Computed values

| Formula | Symmetry | Case | Functional | Remark | Highest phonon wavenumber at q = 0 (without LO–TO splitting) [1/cm] | measured |
|---|---|---|---|---|---|---|
| BaCa₂La | #123 | - | PET-OMAD-S (machine-learned potential) | without LO-TO splitting | 133 | - |
| K₂HOCl | #11 | - | PBEsol+D3 | without LO-TO splitting | 3552 | - |
| GeSe | #166 | constrained to the GeTe lattice | r2SCAN+rVV10 | without LO-TO splitting | 221 | unstrained GeSe (gamma, hexagonal layered, P63mc): highest zone-centre phonon = 269 cm⁻¹ (Raman spectroscopy) |
| Mg5S4Te | R3m | - | r²SCAN | without LO-TO splitting | 404 | - |